Simulation summary

[r2SCAN] CaF6LiPd [P4_2nm, No. 102]: average net Bader charge per Li atom = 0.93 e, average net Bader charge per Ca atom = 1.69 e, average net Bader charge per Pd atom = 1.63 e, average net Bader charge per F atom = -0.71 e
[r2SCAN] GaGe2Ta5 [I4/mcm, No. 140]: absolute value of the nuclear quadrupole coupling constant of germanium = 39.4 MHz, highest-frequency Ge NQR line = 6.44 MHz
[r2SCAN] NaCl-type GdS: N(E_F) = 0.45 per eV per atom
[r²SCAN+rVV10] LaYSe2 [R-3m]: theoretical energy band gap = 0.00 eV
[r2SCAN] Mg12PdCu6 [Im-3]: ΔH_f = -0.08 eV/atom
[r²SCAN+U+rVV10] Cl5CoTl3 [I4/mcm, No. 140]: pressure derivative of the band gap = -169 meV/GPa, theoretical ∂E_g/∂(ln V) = 4.07 eV, theoretical change in the smallest direct energy gap per unit volumetric strain = 3.93 eV, normalized volume derivative of the magnetic moment, (V/M)(dM/dV) = 0.01, inverse volume compressibility = 24.2 GPa
[HSE06] orthorhombic perovskite NbO3Sr: theoretical energy band gap = 0.00 eV
[r2SCAN] Ga3HfPt4Sr2 [P-4m2, No. 115]: interband ε_2 at 0.5 eV = 52, interband ε_2 at 0.75 eV = 44, interband ε_2 at 1 eV = 42, interband ε_2 at 1.25 eV = 26, interband ε_2 at 1.5 eV = 27, interband ε_2 at 2 eV = 12
[r²SCAN+rVV10] AsGePSn [P3m1, No. 156]: Sn 5s orbital occupancy per atom = 1.3, DOS-weighted average of E − E_F over occupied Sn 5s states = -8.41 eV, Sn 5p orbital occupancy per atom = 2.3, Ge 4s orbital occupancy per atom = 1.7, DOS-weighted average of E − E_F over occupied Ge 4s states = -7.72 eV, Ge 4p orbital occupancy per atom = 2.3
[r²SCAN+rVV10] AgCsCu2I4 [I222, No. 23]: nearest-neighbour Cu–I distance = 2.44 Å, nearest-neighbour Ag–I distance = 2.85 Å, nearest-neighbour Cs–I distance = 3.81 Å
[r2SCAN] Au4La3Si4 [Immm, No. 71]: interband ε_2 at 3 eV = 16, interband ε_2 at 5 eV = 7.9
[r²SCAN+U] CaLaFeSbO6 [P1]: ⟨V_Bader⟩(Ca) = 11.9 Å3, ⟨V_Bader⟩(La) = 17.6 Å3, ⟨V_Bader⟩(Fe) = 9.4 Å3, ⟨V_Bader⟩(Sb) = 8.8 Å3, ⟨V_Bader⟩(O) = 13.2 Å3
[r2SCAN] CaNaO4Pa [Imma, No. 74]: c-axis hole mass m_h,c = 2.2 m_0, a-axis hole effective mass = 6.3 m_0, hole effective mass along the b axis = 6.9 m_0
[r²SCAN+rVV10 shifted to the HSE06 gap] C10H12FeN6O2PdS4 [P-1, No. 2]: long-wavelength limit of the optical refractive index n_∞ = 2.23, ε_∞ = 4.96, index of refraction n for 589 nm light = 0.92, zero-frequency electronic birefringence Δn(0) = 0.790, Δn at 589 nm = 1.728, direct absorption onset at α = 1 μm⁻¹ = 1.39 eV
[r²SCAN+rVV10] SrYAgTe3 [Cmcm]: yttrium electric field gradient (V_zz) = 2.05 ×10²¹ V/m², asymmetry parameter of the electric field gradient at Y = 0.63
[r²SCAN+rVV10] MgRb2Se2 [Ibam, No. 72]: Rb 4p orbital occupancy per atom = 6.0, occupied Rb 4p band centre relative to the VBM = -10.60 eV, Se 4p orbital occupancy per atom = 5.4, occupied Se 4p band centre relative to the VBM = -1.05 eV
[r²SCAN+rVV10] C6H7ClCoN2O3 [P2_1/c, No. 14]: hole effective mass along the b axis = 29 m_0
[r2SCAN] Al2BaO14P4 [P-1, No. 2]: ⟨V_Bader⟩(Ba) = 24.8 Å3, ⟨V_Bader⟩(Al) = 3.2 Å3, ⟨V_Bader⟩(P) = 2.7 Å3, ⟨V_Bader⟩(O) = 15.1 Å3
[r2SCAN] Al2MgS4 [I-4, No. 82]: absolute value of the nuclear quadrupole coupling constant of sulfur = 11.2 MHz, highest-frequency S NQR line = 6.12 MHz
[r2SCAN] Er2O7Ti2 pyrochlore: inverse volume compressibility = 211 GPa; vs measured: bulk modulus 220 GPa (cubic pyrochlore, powder, high-pressure XRD equation of state)
[HSE06] FeNa2Ni2O6 [C2/m, No. 12]: highest Fe on-site moment magnitude within atom-centered spheres = 3.27 μB, highest Ni on-site moment magnitude within atom-centered spheres = 0.90 μB, highest O on-site moment magnitude within atom-centered spheres = 0.16 μB
[r2SCAN] Mg2RhSrZn [P4/mmm, No. 123]: absolute value of the nuclear quadrupole coupling constant of zinc = 33.9 MHz, highest-frequency Zn NQR line = 10.2 MHz
[r2SCAN] ordered K0.75Li0.25Si [Pnma, No. 62]: ⟨V_Bader⟩(K) = 24.4 Å3, ⟨V_Bader⟩(Li) = 4.0 Å3, ⟨V_Bader⟩(Si) = 37.7 Å3
[r2SCAN] BaO12P4Tl2 [I-4, No. 82]: cell volume per atom = 16.5 Å3/atom